First-principles data

Nb3MoRu5Co3 (#25), +1% uniaxial strain along [001] by PBE → a-axis lattice constant 3.744 Å, b 3.820 Å, unit-cell edge length c 11.85 Å, crystallographic density D_x 10.35 g/cm^3, mean distance to the closest neighbouring atom 2.643 Å, distance from niobium to the closest atom in its first coordination shell 2.580 Å
CdCoO2 (#55) by PBE+U → a-axis lattice constant 5.578 Å, b 11.34 Å, unit-cell edge length c 3.337 Å
PdAgCu2 (#123) by PBEsol → a-axis lattice constant 3.934 Å, unit-cell edge length c 3.485 Å, crystallographic density D_x 10.51 g/cm^3, mean distance to the closest neighbouring atom 2.628 Å, distance from copper to the closest atom in its first coordination shell 2.628 Å, distance from Cu to its farthest first-shell neighbor 2.781 Å
WMoO6 (#25) by PBEsol → a-axis lattice constant 3.770 Å, b 7.498 Å, unit-cell edge length c 3.945 Å, crystallographic density D_x 5.597 g/cm^3, mean distance to the closest neighbouring atom 1.820 Å, distance from tungsten to the closest atom in its first coordination shell 1.771 Å
disilicon dinitride oxide (#36), -1.5% biaxial strain in the (010) plane by PBEsol → a-axis lattice constant 8.797 Å, b 5.558 Å, unit-cell edge length c 4.795 Å, crystallographic density D_x 2.839 g/cm^3, mean distance to the closest neighbouring atom 1.663 Å, distance from oxygen to the closest atom in its first coordination shell 1.627 Å [experimental value: Si2N2O (Cmc21): a = 8.891, b = 5.478, c = 4.83 Å (diffraction, on the paper's own axes); unstrained Si2N2O (orthorhombic, Cmc21): density = 2.81 g/cm³ (theoretical (full) density)]
Sn3GeS8, 2D sheet, +2% uniaxial strain along a shortest lattice vector by PBEsol → a-axis lattice constant 3.652 Å, b 12.35 Å, mean distance to the closest neighbouring atom 2.501 Å, out-of-plane distance between the outermost atoms 3.022 Å, distance from sulfur to the closest atom in its first coordination shell 2.389 Å, distance from S to its farthest first-shell neighbor 2.573 Å
W2C (Pbcn), +2.4% uniaxial strain along [001] by PBEsol → a-axis lattice constant 4.667 Å, b 6.021 Å, unit-cell edge length c 5.306 Å, crystallographic density D_x 16.91 g/cm^3, mean distance to the closest neighbouring atom 2.100 Å, distance from tungsten to the closest atom in its first coordination shell 2.100 Å [experimental value: W2C (Pbcn): a = 4.719, b = 6.017, c = 5.181 Å (single crystal, single-crystal X-ray diffraction, on the paper's own axes); unstrained W2C (hexagonal close-packed, P63/mmc): density = 17.2 g/cm³ (given as specific gravity)]
MgZnTi2O6 (#146), +0.5% biaxial strain in the (0001) plane by PBE → a-axis lattice constant 5.135 Å, unit-cell edge length c 14.01 Å, crystallographic density D_x 4.383 g/cm^3, mean distance to the closest neighbouring atom 1.921 Å, distance from zinc to the closest atom in its first coordination shell 2.049 Å, distance from Zn to its farthest first-shell neighbor 2.273 Å
PtCoO2 (R-3m) by PBE → a-axis lattice constant 2.853 Å, unit-cell edge length c 17.93 Å, crystallographic density D_x 11.28 g/cm^3, mean distance to the closest neighbouring atom 1.939 Å [experimental value: a = 2.82, c = 17.8 Å (delafossite)]
1T-hafnium(IV) selenide, -1.5% biaxial strain in the (0001) plane by PBE+D3(BJ) → a-axis lattice constant 3.659 Å, unit-cell edge length c 6.112 Å, crystallographic density D_x 7.882 g/cm^3, mean distance to the closest neighbouring atom 2.655 Å, distance from hafnium to the closest atom in its first coordination shell 2.655 Å, distance from Hf to its farthest first-shell neighbor 2.655 Å [experimental value: unstrained HfSe2 (P-3m1): a = 3.742, c = 6.153 Å (powder X-ray diffraction), density = 7.46 g/cm³]
C15 ScAl2 by PBEsol → a-axis lattice constant 7.527 Å, crystallographic density D_x 3.081 g/cm^3, mean distance to the closest neighbouring atom 2.814 Å [experimental value: a = 7.58 Å (Cu2Mg type), density = 3.017 g/cm³ (X-ray density)]
Sb2S3 (Pnma), -0.75% uniaxial strain along [010] by PBE+D3(BJ) → a-axis lattice constant 11.20 Å, b 3.817 Å, unit-cell edge length c 10.96 Å, crystallographic density D_x 4.815 g/cm^3, mean distance to the closest neighbouring atom 2.542 Å, distance from sulfur to the closest atom in its first coordination shell 2.503 Å [experimental value: Sb2S3 (Pnma): a = 11.305, b = 3.836, c = 11.223 Å (225 K, diffraction, on the paper's own axes); unstrained Sb2S3 (Pnma): density = 4.6 g/cm³ (293 K)]
Hf2TaNbN4 (#10), at 8 GPa by PBE → a-axis lattice constant 5.442 Å, b 3.146 Å, unit-cell edge length c 5.435 Å, crystallographic density D_x 13.01 g/cm^3, mean distance to the closest neighbouring atom 2.215 Å, mean Hf-site bond distance (CN = 6) 2.221 Å
cubic LaFeO3 (Pm-3m), at 2 GPa by PBE → a-axis lattice constant 3.851 Å, crystallographic density D_x 7.057 g/cm^3, mean distance to the closest neighbouring atom 2.085 Å, distance from iron to the closest atom in its first coordination shell 1.926 Å, distance from Fe to its farthest first-shell neighbor 1.926 Å, relative volume change -1.370 % [experimental value: LaFeO3 (orthorhombic perovskite, Pbnm setting, Pnma) at ambient pressure: density = 6.656 g/cm³ (X-ray density)]
alpha-gallium sesquioxide, -2% uniaxial strain along [0001] by r2SCAN → a-axis lattice constant 5.022 Å, unit-cell edge length c 13.20 Å, crystallographic density D_x 6.476 g/cm^3, mean distance to the closest neighbouring atom 1.928 Å, distance from oxygen to the closest atom in its first coordination shell 1.928 Å, distance from O to its farthest first-shell neighbor 2.069 Å [experimental value: unstrained Ga2O3 (α (corundum), R-3c): a = 4.982, c = 13.433 Å; unstrained Ga2O3 (α, R-3c): density = 6.44 g/cm³ (X-ray density)]
AgInAsCl (#24), -2% biaxial strain in the (001) plane by PBE → a-axis lattice constant 6.149 Å, b 6.577 Å, unit-cell edge length c 11.56 Å, crystallographic density D_x 4.730 g/cm^3, mean distance to the closest neighbouring atom 2.594 Å, distance from silver to the closest atom in its first coordination shell 2.535 Å